First-principles data

monoclinic AuK$_2$Rb$_2$Br$_2$Cl in P2/m by DFT-LDA -> θ$_D$^el 152.9 K
rhombohedral W$_6$Ta in R-3 by PET-MAD-S 1.6 (machine-learned potential) -> K$_0$ 221 GPa
MnAuO3 in P21/m, neutral Au interstitial, 30-atom cell by HSE06 hybrid DFT (remark: not the ground state) -> computed width of the largest electronic gap close to E$_F$ 1.346 eV, computed HOMO-LUMO energy gap ΔE$_{HL}$ 1.346 eV, net spin magnetic moment per cell 25 μ_B, maximum site-projected spin moment 4.153 μ_B
trigonal Cu$_4$Ag$_5$ in P31m, (10-10) slab, thickness t = 4.1 Å by r2SCAN meta-GGA -> workfunction 4.30 eV
tetragonal CuMo in P4/mmm, (101) slab, thickness t = 8.7 Å by HSE06 hybrid DFT (remark: doubtful: it includes the strain energy of another functional's geometry) -> E$_{surf}$ 2.14 J/m^2
monoclinic SnZn$_8$Cu$_4$ in C2/m, Hg$_{Zn}$ defect (14-fold site), sublattice concentration 1/16 by DFT (PBEsol) -> DOS within ~0.4 eV of E$_F$ 0.292 states/eV per atom
orthorhombic BiSrAs in Cmcm, (001) slab, thickness t = 4.3 Å by HSE12 -> computed band gap 0.00 eV
tetragonal Ga$_2$In$_2$Ca$_4$P$_3$N in I4mm by r2SCAN meta-GGA -> E$_f$ -0.79 eV atom⁻¹
rhombohedral VNb$_4$ZrN$_6$ in R3, Nb$_{Zr}$[0] defect, supercell size: 48 atoms by r²SCAN+SOC -> DOS within ~0.4 eV of E$_F$ 0.302 states/eV per atom
rhombohedral VTi$_2$ScO$_6$ in R3, Vac$_{Sc}$[0] defect, supercell size: 40 atoms by r2SCAN meta-GGA -> mean radial displacement of the defect's first coordination shell (positive outward) 0.122 Å, largest displacement magnitude among host-lattice atoms 0.155 Å
monoclinic Al$_4$CuAg$_5$ in Pm, Mg$_{Ag}$ defect (site 4 of 5), sublattice concentration 1/20 by optPBE-vdW (remark: doubtful: it includes the strain energy of another functional's geometry) -> ΔE$_{sub}$ -0.12 eV
trigonal SnAuNiSb in P3m1, (11-20) slab, thickness t = 8.2 Å by DFT-LDA (remark: doubtful: it includes the strain energy of another functional's geometry) -> E$_{surf}$ 1.18 J/m^2
hexagonal CuCaSb in P6$_3$/mmc, H$_{i}$[0] defect, 24-atom cell, chemical potentials of the pure elements by PET-OMat-S (machine-learned potential) -> formation enthalpy 0.26 eV
hexagonal Fe in P6/mmm by MGGAC -> DOS within ~0.2 eV of E$_F$ 0.800 states/eV per atom, avg. Fermi velocity v$_F$ 3.167 10⁵ m/s, degree of spin polarisation around E$_F$ -70.20 %, maximum site-projected spin moment 2.705 μ_B; vs experimental value: Fe (γ (fcc), Fm-3m): ordered moment = 0.7 μB (for Fe, approximate, metastable γ-Fe at low temperature)
rhombohedral NiTe in R3m, 2D sheet, thickness 1 layer by HSE12s+SOC -> computed band gap 0.00 eV
orthorhombic PdMn$_2$Sc$_3$Ge$_3$ in Amm2, V$_{Sc}$[0] defect (site 1 of 2), supercell size: 36 atoms by PBEsol+DMFT (remark: not the ground state) -> largest local d moment surviving at long times in the paramagnet 2.800 μ_B, largest instantaneous d-shell moment m$_{inst}$ 3.149 μ_B
monoclinic GaInAu$_3$Sb in P2$_1$/m, (100) slab, thickness t = 7.7 Å by HSE06 hybrid DFT (remark: doubtful: it includes the strain energy of another functional's geometry) -> E$_{surf}$ 0.62 J/m^2
trigonal ZrHf$_2$S$_3$Se$_3$ in P31m by r²SCAN+D3(BJ) -> mean atomic volume 23.9 Å3/atom
monoclinic Hf$_2$In$_2$O$_7$ in C2/m by r2SCAN meta-GGA -> average bond length from Hf to its 5 closest atoms 2.028 Å
rhombohedral ZnHg$_3$Se$_2$Te$_2$ in R3m by MACE-MPA-0 (machine-learned potential) (remark: without LO-TO splitting) -> maximum zone-center phonon frequency (no LO-TO splitting) 174 cm-1
trigonal Ni$_3$PtSi$_5$ in P3m1, V$_{Ni}$[0] defect (next to 4 Si), supercell size: 36 atoms by r2SCAN meta-GGA -> DOS within ~0.4 eV of E$_F$ 0.265 states/eV per atom
monoclinic Al$_3$Ti$_8$ in C2/m, Ga$_{Al}$ defect (next to 12 Ti), sublattice concentration 1/9 by r2SCAN meta-GGA -> ΔE$_{sub}$ -0.28 eV
TaNb2WS8 in Pmm2, Sb substituting for S (next to 1 Nb and 2 Ta), 1 in 16 by r²SCAN+rVV10 -> DOS within ~0.4 eV of E$_F$ 0.485 states/eV per atom
monoclinic Sn$_2$GeSiO$_8$ in P2/m by DFT (PBEsol) -> static k value 14.0
tetragonal SnCa$_4$P in P4/mmm by HISS -> DOS within ~0.4 eV of E$_F$ 0.316 states/eV per atom
rhombohedral BiInTl$_2$Br$_6$ in R3, I$_{Br}$ defect (site 2 of 2), sublattice concentration 1/18 by HSE06 hybrid DFT (remark: doubtful: it includes the strain energy of another functional's geometry) -> ΔE$_{sub}$ 0.41 eV
monoclinic Zn$_5$FeSc$_6$ in C2/m, Y$_{Sc}$ defect (next to 1 Fe, 6 Sc and 7 Zn), sublattice concentration 1/12 by vdW-DF3-opt1 -> DOS within ~0.4 eV of E$_F$ 0.708 states/eV per atom
SiSbTe3 in R-3 by HSE06+D3 -> computed lowest direct bandgap 1.019 eV; vs experimental value: band gap = 0.6 eV (powder, optical absorption edge)
tetragonal TaZr$_5$Ge$_4$ in P4/m by DFT-LDA (remark: doubtful: it includes the strain energy of another functional's geometry) -> E$_f$ -0.84 eV atom⁻¹
rhombohedral Ga$_2$NiBa in R-3m, (10-10) slab, thickness t = 3.6 Å by HSE06 hybrid DFT -> DOS within ~0.2 eV of E$_F$ 0.687 states/eV per atom
tetragonal In$_6$P$_5$As in P-4m2 by HISS -> computed width of the largest electronic gap close to E$_F$ 1.667 eV, computed HOMO-LUMO energy gap ΔE$_{HL}$ 1.667 eV
monoclinic Ni$_2$Ti$_3$Si$_4$ in C2/m by DFT (PBEsol) (remark: without LO-TO splitting) -> maximum zone-center phonon frequency (no LO-TO splitting) 490 cm-1